Computed values

Compound & Space group & Case & measured & Method & Remark & Result \\
\hline
Rb3BAs2 & Immm & (011) surface, slab: large & - & the study of adsorption in HSE06 (starting from r2SCAN+rVV10's structures) & - & adsorption energy of H by HSE06 1.11 eV \\
Sn$_{2}$SbTe & R3m, #160 & - & - & r2SCAN+rVV10 & - & energy of formation -0.10 eV/atom \\
La4FeIr5 & C2/m & - & - & PBEsol & - & energy of formation -0.53 eV/atom \\
NaCdZn2GaSe4S & P212121 & - & - & r2SCAN & - & energy of formation -0.88 eV/atom \\
LiZn2BS4 & Pna21 & - & - & a calculation of effective masses (r2SCAN on HSE06's structure, without spin-orbit coupling) & - & distance from the electrons' edge to the other spin's 0.00 eV; electrons' distance to the next band at their edge 0.22 eV; holes' least distance to the next band, among the states near their edge 0.07 eV; hole mass in the lightest direction 0.40 mₑ; hole mass in the heaviest direction 1.94 mₑ; distance from the holes' edge to the other spin's 0.00 eV \\
Sc$_{7}$NiS$_{6}$ & R$\bar{3}$, #148 & - & - & r2SCAN & - & bulk modulus 94 GPa \\
Nb$_{6}$Li$_{5}$KO$_{12}$ & P31m, #157 & - & - & r2SCAN & - & density 5.56 g/cm³; energy above competing phases 21 meV/atom; cohesive energy 5.94 eV/atom \\
Mg10Ni5Sc4O21 & C2/m & - & - & HSE06 & - & computed band gap 5.10 eV \\
Ba$_{3}$SiTe$_{5}$ & P4/ncc, #130 & - & - & r2SCAN & - & net moment 0.00 μB/atom \\
Lu$_{2}$Sc$_{2}$O$_{6}$H$_{2}$Se & R$\bar{3}$m, #166 & (0001) surface & - & r2SCAN+rVV10 & - & semilocal ionisation energy 1.57 eV; semilocal electron affinity -0.19 eV \\
TmPdAs & Pnma & - & - & r2SCAN & 4f levels left out & computed band gap 0.00 eV \\
NbB & Pnma, #62 & - & NbB (Cmcm): volume = 11.39 Å³/atom (diffraction) & r2SCAN & - & volume 11.4 Å³/atom \\
Ti$_{6}$Na$_{2}$C$_{3}$O$_{6}$ & C2/m, #12 & (001) surface & - & r2SCAN & - & work function 1.70 eV \\
Ag$_{3}$B$_{5}$O$_{9}$ & P2$_{1}$2$_{1}$2$_{1}$, #19 & - & - & r2SCAN & - & net moment 0.00 μB/atom \\
AlLuO$_{3}$ perovskite & - & - & - & PBEsol & - & energy of formation -3.38 eV/atom \\
LiZr2TaC2O2 & R-3m & - & - & r2SCAN & - & energy of formation -1.92 eV/atom \\
PbBr$_{2}$ & P$\bar{3}$m1, #164 & - & PbBr2 (Pnma): band gap = 4.23 eV (from exciton spectrum) & HSE06 & - & computed least direct gap 3.37 eV; computed band gap with spin-orbit coupling 2.70 eV \\
MgSe & Pa$\bar{3}$, #205 & - & - & r2SCAN+rVV10 & - & net moment 0.00 μB/atom \\
Ca7Bi2TeI6 & P-31m & - & - & HSE06 & - & computed band gap 2.12 eV \\
IrPO4 & Cmcm & (111) surface & - & r2SCAN & - & work function 7.00 eV \\
ScZrC & Imma & - & - & r2SCAN & - & volume 17.4 Å³/atom \\
Ti$_{3}$Ca$_{2}$O$_{8}$ & C2/m, #12 & - & - & G₀W₀@r2SCAN, before the exciton & - & computed band gap by G0W0, before the exciton 4.89 eV \\
Ta$_{8}$C$_{7}$ & P$\bar{3}$m1, #164 & - & - & r2SCAN & - & energy of formation -0.70 eV/atom \\
BiNbO5 & P21/c & - & - & r2SCAN & - & net moment 0.00 μB/atom \\